Within DFT (r2SCAN), YCuAg2 in Cmcm is found to have an atomic volume of 18.9 A^3/atom. Within DFT (r2SCAN), Na3Pa3UN8 in R-3m is found to have an atomic volume of 16.4 A^3/atom. Within DFT (r2SCAN), TlCrSeO6 in P312 is found to have an atomic volume of 11.3 A^3/atom. Within DFT (r2SCAN), La4MgAg5 in P4/mmm is found to have an atomic volume of 25.9 A^3/atom. La4CSb2 in I4/mmm was studied in r²SCAN+rVV10, where its atomic volume equals 30.6 A^3/atom. Within DFT (r2SCAN), Ba2AgGa4Sn3 in P-4m2 is found to have an atomic volume of 26.2 A^3/atom. Within r²SCAN+rVV10, NaMgSbSe3 in P2_1/m is found to have an atomic volume of 23.6 A^3/atom. Within DFT (r2SCAN), Y4InSi3 in Pmm2 is found to have an atomic volume of 23.4 A^3/atom. PdGe13Si17P in P1 was studied in DFT (r2SCAN), where its atomic volume equals 21.0 A^3/atom. Within DFT (r2SCAN), NaBa3Pu2O9 in Cm is found to have an atomic volume of 16.1 A^3/atom. Within r²SCAN+rVV10, YAuSnSe3 in Pnma is found to have an atomic volume of 26.3 A^3/atom. Within DFT (r2SCAN), Sr2Cu2S3 in C2/m is found to have an atomic volume of 22.4 A^3/atom. Within r²SCAN+U, LaU2O7 in P2_1/m is found to have an atomic volume of 13.6 A^3/atom. Within DFT (r2SCAN), HoNi2P2 in I4/mmm is found to have an atomic volume of 13.7 A^3/atom. In the lab, it shows a volume of 13.83 Å³/atom (diffraction). AcBeAlO4 in I-4 was studied in DFT (r2SCAN), where its atomic volume equals 13.4 A^3/atom. Sr3Y4S8 in C2/m was studied in r²SCAN+rVV10, where its atomic volume equals 24.8 A^3/atom. PtIrO4 in Cmmm was studied in DFT (r2SCAN), where its atomic volume equals 10.8 A^3/atom. Within DFT (r2SCAN), Co3RhIr12 in P4/mmm is found to have an atomic volume of 13.7 A^3/atom. Within DFT (r2SCAN), Na3Sc2PuSe6 in C2/m is found to have an atomic volume of 24.3 A^3/atom. TlAgMn2Br8 in P-3 was studied in r²SCAN+U+rVV10, where its atomic volume equals 29.5 A^3/atom. ordered Na0.5Li0.5TlCl2 in Imma was studied in r²SCAN+rVV10, where its atomic volume equals 25.3 A^3/atom. Within DFT (r2SCAN), AuZr4N3 in P6_3/mmc is found to have an atomic volume of 14.2 A^3/atom. CaAgGa2 in Cmcm was studied in DFT (r2SCAN), where its atomic volume equals 20.0 A^3/atom. SrMnRhAs2 in I-4m2 was studied in DFT (r2SCAN), where its atomic volume equals 20.2 A^3/atom. Within DFT (r2SCAN), Sc4In5 in I4/mmm is found to have an atomic volume of 23.0 A^3/atom. Y3Zr3NbN8 in R-3m was studied in DFT (r2SCAN), where its atomic volume equals 13.5 A^3/atom. Within DFT (r2SCAN), Ca3Ir3Si8 in F-43m is found to have an atomic volume of 17.6 A^3/atom. Within r²SCAN+rVV10, RbAg2HfCl8 in P-1 is found to have an atomic volume of 26.9 A^3/atom. Within DFT (r2SCAN), Zr3CoIr2Ga2Al in Amm2 is found to have an atomic volume of 16.6 A^3/atom. Na3Pb2TaSe6 in C2/m was studied in r²SCAN+rVV10, where its atomic volume equals 25.3 A^3/atom. MgZnAl2 in I-4m2 was studied in DFT (r2SCAN), where its atomic volume equals 16.9 A^3/atom. Within r²SCAN+rVV10, RbCaICl2 in P4/mmm is found to have an atomic volume of 35.1 A^3/atom.